BiAs$_{5}$Se$_{6}$Te$_{3}$ in P3m1 by TM (remark: doubtful: it includes the strain energy of another functional's geometry) → E$_{f}$ -0.07 eV per atom
C$_{14}$H$_{14}$N$_{4}$Se$_{6}$ in P-1 by r2SCAN+D3(BJ)-ATM → E$_{f}$ 0.04 eV per atom
Sc4RhAg3 in P4/mmm by RPA@r2SCAN → E$_{f}$ -0.43 eV per atom
rutile-type PdF2 in P42/mnm, started as Pnnm by SCAN+rVV10 → E$_{f}$ -1.27 eV per atom; vs measured: formation enthalpy -495 kJ/mol (at 298 K, by solution calorimetry)
Sn$_{3}$NbS$_{3}$Se$_{5}$ in P3m1 by hybrid DFT (HSE06) (remark: doubtful: it includes the strain energy of another functional's geometry) → E$_{f}$ -0.50 eV per atom
Mg4Ge4Te3SSe4 in P1 by PET-OMat-S (machine-learned potential) → E$_{f}$ -0.59 eV per atom
SrPdBi$_{2}$O$_{6}$ in R3 by DFT (PBEsol) → E$_{f}$ -1.35 eV per atom
trigonal AuPt2Te6 in #162 by DFT (r2SCAN) → E$_{f}$ -0.30 eV per atom
AgCu$_{2}$SbS$_{4}$ in I-42m by PET-MAD-S 1.6 (machine-learned potential) → E$_{f}$ -0.29 eV per atom
Ta$_{2}$Sn$_{2}$S$_{7}$Se in P3m1 by rVV10 → E$_{f}$ -0.73 eV per atom
C$_{4}$H$_{9}$As$_{7}$ in P2$_{1}$/m by MS0 (remark: doubtful: it includes the strain energy of another functional's geometry) → E$_{f}$ 0.24 eV per atom
trigonal Ga2Li2MgSr in #164 by DFT (PBEsol) → E$_{f}$ -0.25 eV per atom